- Y$_3$Au$_3$Sb$_4$ (I-43d): DFT-r2SCAN volume 24 Å³ per atom [experiment: volume = 23.66 Å³/atom (diffraction)]
- Mn$_4$Co$_3$Rh (I4/mmm): DFT-r2SCAN volume 12 Å³ per atom
- HfSn(BO$_3$)$_2$ (R-3): DFT-r2SCAN volume 12 Å³ per atom
- Al5O7(OH) (P63mc): DFT-r2SCAN volume 8 Å³ per atom